DFT results

[BLYP] fcc Cs: lattice constant a = 7.938 Å
[LDA] KOH (P21/c): lattice constant a = 5.308 Å, lattice constant b = 3.850 Å, lattice constant c = 7.657 Å, cell angle β = 111.18 degrees [lab value: a = 5.947 Å (77 K, neutron powder diffraction, on the paper's own axes)]
[LDA] NdGaO3 (Pnma): lattice constant a = 5.462 Å, lattice constant b = 7.628 Å, lattice constant c = 5.365 Å [lab value: a = 5.498 Å (295 K, X-ray Bond method, on the paper's own axes)]
[B3LYP] rock-salt CrN (Fm-3m): lattice constant a = 4.183 Å [lab value: a = 4.14 Å (X-ray diffraction)]
[GGA-PBEsol] lacunar spinel GaNb4S8: lattice constant a = 9.921 Å [lab value: a = 10.02 Å (X-ray diffraction)]
[r²SCANh] NaCl-type YbSe: lattice constant a = 5.889 Å [lab value: a = 5.934 Å]
[vdW-DF-cx] scheelite LiLuF4: lattice constant a = 5.152 Å, lattice constant c = 10.542 Å [lab value: a = 5.13, c = 10.55 Å]
[r²SCAN+D4] BaSm2ZnO5 (Pnma): lattice constant a = 12.527 Å, lattice constant b = 5.795 Å, lattice constant c = 7.185 Å [lab value: a = 12.575, b = 5.804, c = 7.198 Å (diffraction, on the paper's own axes)]